DFT results

* InAl2P2As in I-4m2: GFN1-xTB (tight binding) volume 22.9 Å³/atom
* Be2PN3 in Cmc2_1, +0.75% [001] uniaxial strain: r²SCAN+D3(BJ)-ATM volume 7.8 Å³/atom
* LuSc5N6 in P-3m1: HSE12s+SOC volume 11.6 Å³/atom
* Mg2LaCuP3 in P6_3/mmc: DFT-PBEsol volume 21.7 Å³/atom
* HfSn3S3Se5 in P3m1, +1% [11-20] uniaxial strain: rVV10 volume 25.6 Å³/atom
* GaAl2N3 in P-3m1, under 2 GPa: SevenNet-0 (machine-learned potential) volume 8.6 Å³/atom
* CaZrO3 in R-3: MACE-MPA-0 (machine-learned potential) volume 14.2 Å³/atom; vs experimental value: CaZrO3 (Pm-3m): volume 12.99 Å³/atom (diffraction)
* CsAgPo in P4/nmm, +2% (001) biaxial strain: DFT (LDA) volume 36.2 Å³/atom
* Si5CGe4 in I-4m2, under 6 GPa: rMS-RPBEl volume 17.9 Å³/atom
* ordered Zr0.5Ti0.5Te2 in P2/m: BEEF-vdW volume 30.2 Å³/atom
* Li2O in Pnma, +1% uniaxial strain along [010]: AM05 volume 8.0 Å³/atom; vs experimental value: unstrained Li2O (Fm-3m): volume 8.22 Å³/atom (diffraction)
* Sc2AlTl in Fm-3m: DFT-r2SCAN volume 21.3 Å³/atom